First-principles data

MACE-MPA-0 (machine-learned potential) predicts that PbBeS2 in P3m1 (remark: doubtful: it relaxed to a cell whose proportions differ from the given one's by over 8%) has a cell volume per atom of 23 A^3/atom. LDA gives manganous chloride in C2/m (shear strain of +1.5% between the [010] and [100] directions) a calculated E_g of 1.4 eV. r²SCAN predicts that N5Ta4V in P-6m2 ((0001) plane strained biaxially by +1.6%, remaining dimensions unchanged) has a mean nearest-neighbor separation of 2.211 angstrom, a shortest Ta–X distance (X in the first shell) of 2.224 angstrom and a longest Ta bond length in the first coordination shell of 2.245 angstrom. GGA-PBE predicts that spinel magnesium cobaltite (starting from the I41/amd structure) has a crystallographic density D_x of 5.031 g/cm^3, a mean nearest-neighbor separation of 1.936 angstrom, a unit-cell edge length a of 8.165 angstrom and a min. NN distance for Co of 1.930 angstrom. As measured, it has a = 8.13 Å (H1_1 (spinel type), diffraction). GGA-PBE predicts that GeIn2O7Si in Cm has a cell volume per atom of 13 A^3/atom. PET-OMAD-S (machine-learned potential) gives N3NbTa2 in Imm2 (ordering with Imm2 symmetry, 50% of pairs unlike) an enthalpy of formation of -1.4 eV/atom. GGA-PBE gives GeSi2 in Cm (-0.8% uniaxial strain along [010]) (remark: doubtful) an electron effective mass m* of 0.28 m_0. PET-OMAD-S (machine-learned potential) gives Li2O6TiW in R3 (-0.75% strain applied along the [0001] axis) a cell volume per atom of 10 A^3/atom. PBEsol+U gives ZrTiO4 in P21/m (+1.5% biaxial strain in the (100) plane) a calculated minimum direct energy gap of 3.334 eV. Experiment gives unstrained ZrTiO4 (alloy, Pbcn) a band gap of 3.65 eV (diffuse reflectance at room temperature). GGA-PBE gives AsB2N in P3m1 a crystallographic density D_x of 4.630 g/cm^3, a mean nearest-neighbor separation of 1.733 angstrom, a unit-cell edge length a of 3.016 angstrom, a unit-cell edge length c of 5.034 angstrom and an average distance from the As site to its 4 nearest neighbors of 1.981 angstrom. GGA-PBE gives ordered ZrSi0.5Ge0.5 in Pmmm (remark: without LO-TO splitting) an ω_max(Γ) of 315 cm^-1. GGA-PBEsol predicts that AuCoLaTa in Amm2 (remark: doubtful) has a mean nearest-neighbor separation of 2.637 angstrom. LAK gives a 2D sheet of ClGePSn (under an in-plane biaxial strain of +0.75%) a ΔE vs. the undeformed cell of 0.459 meV per atom and an average in-plane stress σ_2D (+ tensile, − compressive) of 0.417 N/m. PBE+D3(BJ) gives ordered MoS1.5Se0.5 in P3m1 (-1% strain applied along the [0001] axis) a hole effective mass m_h* harmonically averaged over directions of 0.733 m_0, a ΔE vs. the undeformed cell of 0.520 meV per atom and a stress along the uniaxial loading direction (positive for tension) of -0.709 GPa. GGA-PBEsol predicts that FeIrReTi in P4mm (cell parameters taken from TiReFeCo) has a net spin moment of 0.4 μB/atom. GGA-PBEsol gives osbornite (titanium(III) nitride) (+2% (001) biaxial strain) a lowest zone-center optical phonon frequency (negative if imaginary) of 472.9 cm^-1. r²SCAN predicts that C6Si5Ti in P3m1 has a unit-cell edge length a of 3.109 angstrom, a unit-cell edge length c of 15.44 angstrom, a crystallographic density D_x of 3.343 g/cm^3 and a mean nearest-neighbor separation of 1.899 angstrom. GGA-PBE predicts that a 2D sheet of Sb2Se2Te (uniaxially strained in-plane by +1.5%, normal to a shortest lattice vector) has an ionization potential of 5.5 eV. optB88-vdW predicts that Hf2Ta2TiSe10 in P3m1 has a calculated E_g of 0.0 eV. GGA-PBE gives FeSn3Ti5 in P63/mcm a cell volume per atom of 18 A^3/atom. LDA gives Ge2Sc2Te5 in Cm an enthalpy of formation of -0.7 eV/atom. GGA-PBE predicts that LaNdO3 in P3m1 (+1% (0001) biaxial strain) has a maximum local spin moment of 2.800 Bohr magnetons, a ΔE vs. the undeformed cell of 2.041 meV per atom and a mean in-plane stress (negative in compression) of 2.177 GPa. PET-OMAD-S (machine-learned potential) gives yttrium monoaluminate in R-3 (+0.5% (0001) biaxial strain) a cell volume per atom of 11 A^3/atom. In the lab, unstrained YAlO3 (P63/mmc) shows a volume of 12.34 Å³/atom (diffraction). HSE gives a 2D sheet of gallium monoselenide a CBM depth below vacuum of 3.6 eV.